Q: What does rVV10 give for a neutral fluorine interstitial defect in PtSn2Se6 in P-31m, #162 (27-atom supercell, referenced to the pure elements)?
A: The formation energy is -1.22 eV.

Task: estimate the GGA-PBEsol result for a nitrogen atom occupying a carbon lattice site in PbHf2C MAX phase (substituted fraction x = 1/8).
Answer: DOS near EF (about ±0.4 eV) 0.390 states/eV per atom

Q: What does vdW-DF-cx give for a (11-20)-oriented surface of PdBaO3 in P6_3mc, #186 (11.3 Å thick film)?
A: The ionization potential (IP) is 4.38 eV.

Q: What does PET-OMat-S (machine-learned potential) give for a (010)-oriented surface of InZnAgTe3 in Cm, #8 (6.7 Å thick film)?
A: The surface energy is 0.23 J m⁻².

Task: estimate the r²SCAN result for In substituting for Cu (site 1 of 2) in SrCu3O4 in Cmmm (1 in 12) (remark: doubtful).
Answer: substitution energy -0.25 eV

Task: estimate the GGA-PBEsol result for a (11-20)-oriented surface of CrAuTe2 in R-3m, #166 (7.9 Å thick film).
Answer: DOS near EF (about ±0.2 eV) 0.174 states/eV per atom, spin polarization near the Fermi level 66.37 % and maximum atom-resolved spin moment 3.264 μ_B

Q: What does r²SCAN give for a silicon atom occupying a tin lattice site (5-fold site) in Sn3AuPd4Ba2 in P-4m2, #115 (8.33% Si doping)?
A: The lattice parameter a is 4.693 Å, the unit-cell edge length c is 10.79 Å, the ⟨d⟩ from the doped site to its 5 NNs is 2.409 Å and the ΔV/V (per-atom volumes) is -1.429 %.

Task: estimate the PBEsol+D3(BJ) result for a (010)-oriented surface of Ga5PAs2Sb2 in Cm, #8 (6.1 Å thick film).
Answer: electron affinity (EA) 4.69 eV

Task: estimate the AM05 result for SrCa3Pt in Pm-3m.
Answer: formation energy -0.38 eV atom⁻¹

Task: estimate the GGA-PBEsol result for a (001) slab of Ag4Zr (~14 Å thick ({110} of the parent cubic lattice)).
Answer: lattice parameter a 2.909 Å, b 4.150 Å, mean NN distance 2.827 Å and height difference Δz between the highest and lowest atoms 12.91 Å

Q: What does GGA-PBEsol give for the (10-11) surface of Cu6Zn in R-3 (8.5 Å film)?
A: The DOS near EF (about ±0.2 eV) is 0.344 states/eV per atom.

Task: estimate the HSE result for a neutral Ba vacancy (13-fold site) in Ba4Ag2Ga in R-3m (28-atom cell).
Answer: DOS near EF (about ±0.4 eV) 0.720 states/eV per atom

Q: What does r²SCAN give for a (10-10)-oriented surface of InPt2Ba in P6_3/mmc, #194 (12.0 Å thick film)?
A: The DOS near EF (about ±0.2 eV) is 0.522 states/eV per atom.

Q: What does DFT-LDA give for an indium atom occupying a tungsten lattice site in WNbTa2S8 in P-6m2, #187 (substituted fraction x = 1/4) (remark: doubtful: the cells may differ in a second way, such as a distortion that only some of them made, so their differences needn't come from the stated change)?
A: The DOS near EF (about ±0.4 eV) is 0.608 states/eV per atom.

Q: What does HSE give for a chromium atom occupying a molybdenum lattice site in powellite (MoCaO4) (substituted fraction x = 1/4)?
A: The computed maximum gap around the Fermi energy is 3.831 eV and the computed energy gap between occupied and unoccupied states is 3.831 eV.
As measured, undoped MoCaO4 (I41/a) has a band gap of 4.76 eV (single crystal, optical absorption edge).

Task: estimate the GGA-PBEsol result for a (11-20)-oriented surface of TlBa2PCl2 in P-6m2, #187 (8.9 Å thick film).
Answer: electron affinity (EA) 2.38 eV

Q: What does MS-B86bl give for In7Au2Ba3 in R-3m, #166?
A: The DOS near EF (about ±0.4 eV) is 0.482 states/eV per atom.

Q: What does r²SCAN+rVV10 give for a (110)-oriented surface of PdMoTiHf in P4mm, #99 (9.1 Å thick film)?
A: The DOS near EF (about ±0.2 eV) is 0.942 states/eV per atom.

Task: estimate the r²SCAN+rVV10 result for Ir substituting for Pd in ThPdPb in F-43m (1 in 8).
Answer: substitution energy 0.49 eV

Task: estimate the PET-OMat-S (machine-learned potential) result for an yttrium atom occupying a strontium lattice site in La4Sr in I4/mmm, #139 (substituted fraction x = 1/5).
Answer: substitution energy 0.11 eV

Q: What does HISS give for a (0001)-oriented surface of Bi2Ti6N in P-3m1, #164 (9.6 Å thick film) (remark: doubtful: it includes the strain energy of another functional's geometry)?
A: The surface energy is 1.67 J m⁻².

Task: estimate the HLE17 result for ZrV2Ga4 in I4/mmm.
Answer: DOS near EF (about ±0.4 eV) 0.558 states/eV per atom

Task: estimate the r²SCAN result for a (110)-oriented surface of Al4Ga2Ba in Cmmm, #65 (8.6 Å thick film).
Answer: work function φ 3.92 eV

Q: What does MS-PBEl give for TaIrNi4 in F-43m?
A: The DOS near EF (about ±0.4 eV) is 0.979 states/eV per atom.

Task: estimate the r²SCAN result for a (100)-oriented surface of Ga5As2Sb3 in I-4m2, #119 (4.2 Å thick film).
Answer: electron affinity (EA) 3.94 eV

Q: What does r²SCAN give for Ge substituting for Sb (site 1 of 2) in In6NPSb4 in Pmm2 (1 in 8)?
A: The DOS near EF (about ±0.4 eV) is 0.172 states/eV per atom.

Q: What does GGA-PBEsol give for a molybdenum atom occupying a zirconium lattice site (site 3 of 3) in Zr3HfC2N2 in Pmm2, #25 (substituted fraction x = 1/12)?
A: The DOS near EF (about ±0.4 eV) is 0.269 states/eV per atom.

Q: What does BEEF-vdW give for a (001)-oriented surface of AlCu2Co2 in I4/mmm, #139 (7.1 Å thick film) (remark: doubtful: it includes the strain energy of another functional's geometry)?
A: The surface energy is 1.46 J m⁻².

Q: What does r²SCAN give for HgAg3Nb6 in Amm2, #38?
A: The DOS near EF (about ±0.4 eV) is 0.569 states/eV per atom, the isotropic shear modulus μ (Hill approximation) is 57.56 GPa, the aggregate Young's modulus Y (VRH) is 153.0 GPa, the mixing energy relative to Nb3Ag2 and Nb3Hg2 in the I4/mmm structure is -19.80 meV per atom, the ν_VRH is 0.329 and the longitudinal sound velocity vl (polycrystalline) is 4.760 km/s.

Task: estimate the WC result for a (100)-oriented surface of AlGaAu2Ba in I-4m2, #119 (8.9 Å thick film) (remark: doubtful: it includes the strain energy of another functional's geometry).
Answer: surface energy 0.94 J m⁻²

Task: estimate the SevenNet-l3i5+D3(BJ) (machine-learned potential) result for Br substituting for S (next to 2 Ac and 1 Y) in Cs2AcYS4 in P2/m (1 in 16).
Answer: substitution energy -0.46 eV

Task: estimate the r²SCAN result for a (100)-oriented surface of Cu2MnMgS4 in I-42m, #121 (8.0 Å thick film).
Answer: maximum atom-resolved spin moment 4.158 μ_B